| formula | symmetry | method | result | expt. |
|---|---|---|---|---|
| Ag2HgGeS4 | Pc | r2SCAN, without spin-orbit coupling, at 300 K | m*_DOS,e 0.14 m_e; hole DOS mass 1.39 m_e | - |
| BaCuP (10-13) surface | P6_3/mmc | r2SCAN+rVV10 | specific surface energy 0.92 J/m^2 | - |
| BeZrN2 | P3m1 | HSEsol | magnetic moment per atom 0.00 μ_B/atom | - |
| Cu2NiAlS4 | P-42m | r²SCAN | G 31 GPa; Young's modulus 82 GPa | - |
| RuIrGa3 (107) surface | I4mm | r²SCAN | specific surface energy 1.49 J/m^2 | - |
| PdV2F12 | P-1 | r2SCAN+U+rVV10 | G 15 GPa; Young's modulus 38 GPa | - |
| Ca3Mo2O7 | Cmc21 | r²SCAN | G 67 GPa; Young's modulus 177 GPa | - |
| GeB2O4 | R-3 | r²SCAN | B_0 49 GPa | - |
| RbGaGe4Se10 | I-4 | r2SCAN+rVV10 | mean atomic volume 35.8 Å³ per atom | - |
| orthorhombic MgSiN2 | Pna21 | r2SCAN+U, scaled to measurement | Mn²⁺ emission energy (r2SCAN+U) 2.20 eV | - |
| Ag2CuPS4 | P-42_1m | HSE | formation energy from the elements -0.32 eV/atom | - |
| La4O4TeS | P-3m1 | HSE | computed minimum direct band gap 2.09 eV; computed SOC-corrected band gap 1.73 eV; ρ 6.16 g/cm³; energy above the convex hull of competing phases 57 meV per atom | - |
| MgCr2O4 | Fd-3m | r2SCAN+U | formation energy from the elements -2.62 eV/atom | formation enthalpy = -1784 kJ/mol, or -2.641 eV/atom (298.15 K, assessed experimental thermochemistry) |
| V13O14 | P-1 | r²SCAN | ρ 5.46 g/cm³; energy above the convex hull of competing phases 43 meV per atom; energy of cohesion 6.02 eV/atom; DOS(E_F) 0.34 per eV per atom | - |
| Fe2P-type CoNiP (11-21) surface | - | RPBE | RPBE ΔE_ads(*N) -0.28 eV; RPBE ΔE_ads(*O) 0.04 eV; DFT-RPBE ΔΔE_ads(N − O) -0.32 eV | - |
| Na3PtAg2Sn3 (10-10) surface | P-62m | r²SCAN | E_vac − E_F 2.98 eV | - |